Within r2SCAN+D3(BJ), the (110) surface plane of M-fergusonite lutetium orthoniobate (slab thickness = 9.3 Å) is found to have an ionisation energy of 5.75 eV.
Within PBEsol, the (010) surface of Cs2BaCd2Te4 (space group C2/m) (9.4 Å film) is found to have a conduction band minimum below the vacuum level of 2.72 eV.
The neutral tellurium vacancy (3-fold site) in rhombohedral InBi₂Te₄ (space group R3̄m) (28-atom host supercell) was studied in LDA, where its density of states N(E) averaged over approximately E_F ± 0.4 eV equals 0.334 states/eV per atom.
Within PBEsol, the (101̄1) surface plane of rhombohedral MgCu₂Se₂ (space group R3̄m) (slab thickness = 10.0 Å) is found to have a conduction band minimum below the vacuum level of 4.35 eV.
trigonal InGa₂AlSe₄ (space group P3m1) was studied in B3PW91, where its theoretical widest gap in the density of states around E_F equals 1.963 eV and its theoretical E_LUMO − E_HOMO equals 1.963 eV.
The (001) surface plane of monoclinic Ti₃Ni₂Si₄ (space group C2/m) (slab thickness = 6.8 Å) was studied in PBEsol, where its surface energy σ equals 2.14 J m-2.
A neutral H interstitial in TiPtCuAl (space group F-43m) (32-atom cell, from the pure elements) was studied in PET-OMat-S (machine-learned potential), where its formation energy equals 0.66 eV.
Within LDA, the (110) surface plane of monoclinic NiSn₆Bi (space group C2/m) (slab thickness = 10.3 Å) is found to have a density of states N(E) averaged over approximately E_F ± 0.2 eV of 0.479 states/eV per atom.
The (001) surface of Ta4In (space group I4/m) (6.9 Å film) was studied in N12-SX, where its density of states N(E) averaged over approximately E_F ± 0.2 eV equals 0.460 states/eV per atom.
tetragonal BaCa₃Sb₂O (space group I4mm) was studied in PBEsol, where its volume equals 27.5 Å³ per atom.
Experiment gives MnB (Pnma) a saturation moment per atom of 0.93 μB (VSM). Within PBEsol, tetragonal manganese monoboride (space group I4₁/amd) is found to have a total magnetic moment per atom of 0.74 μ_B/atom.
cubic CaLaPdAu (space group F4̄3m) was studied in PBEsol, where its ΔE_f equals -0.73 eV atom⁻¹.
Within r²SCAN, the (101) surface plane of tetragonal HfVAu₄ (space group P4/mmm) (slab thickness = 12.8 Å) is found to have a surface energy σ of 1.77 J m-2.
Yttrium on the calcium site (14-fold site) in rhombohedral Ca₄AuAg₂In (space group R3̄m) (1 in every 16 substituted) was studied in PBEsol, where its density of states N(E) averaged over approximately E_F ± 0.4 eV equals 0.590 states/eV per atom.
A neutral Na-on-In antisite in Na2BiInSe4 (space group P2/m) (32-atom cell, from the pure elements) was studied in PBEsol+D3(BJ) (remark: doubtful: it includes the strain energy of another functional's geometry), where its formation energy equals 0.95 eV.
monoclinic Co₂Ni₄CuPt₃ (space group C2) was studied in EAM (force field), where its Hill shear modulus equals 58.70 GPa, its E_VRH equals 160.1 GPa, its highest zone-center phonon frequency of the computed cell equals 279.3 cm^-1, its ΔH_mix relative to CoNi₂Cu₂ (Imm2) and CoNi₂Pt₂ (Imm2) equals -21.60 meV per atom, its VRH Poisson's ratio equals 0.364 and its polycrystalline longitudinal sound velocity equals 4.420 km s⁻¹.
Within PET-OMat-S (machine-learned potential), orthorhombic Hf₂ZrNi₃Ga₃ (space group Amm2) is found to have an isotropic aggregate V_S of 2.514 km s⁻¹ and a Θ_D (elastic) of 335.2 K.
The (001) surface of GdRuO4 (space group P21/c) (3.6 Å film) was studied in PBEsol (remark: not the ground state), where its conduction band minimum below the vacuum level equals 4.40 eV.
The neutral tungsten vacancy in tetragonal Ti₂W (space group I4/mmm) (27-site supercell, μ_Ti at the Ti-rich limit) was studied in PET-MAD-S 1.6 (machine-learned potential), where its formation energy equals 1.75 eV.
triclinic In₂Ga₆AsSe₇ (space group P1) (closely spaced impurity pair) was studied in SCAN+rVV10, where its theoretical widest gap in the density of states around E_F equals 0.373 eV and its theoretical E_LUMO − E_HOMO equals 0.295 eV.
Within BEEF-vdW, arsenic on the nitrogen site (site 4 of 6) in trigonal NbW₆CN₆ (space group P3m1) (16.7% As substitution) is found to have a density of states N(E) averaged over approximately E_F ± 0.4 eV of 0.420 states/eV per atom.
Measurements on Cu2CdGeS4 (orthorhombic wurtzite-like, Pmn21) find a band gap of 2.05 eV (quoted from earlier experiment). stannite copper cadmium germanium sulfide was studied in HSE06, where its theoretical lowest direct band-gap energy E_dir equals 1.639 eV.
Within PBEsol, monoclinic LaScTa₂O₈ (space group P2) is found to have a theoretical band-gap energy of 3.89 eV.
cubic AgTeCl₆ (space group Fm3̄m) was studied in PET-MAD-S 1.6 (machine-learned potential), where its incompressibility equals 33 GPa.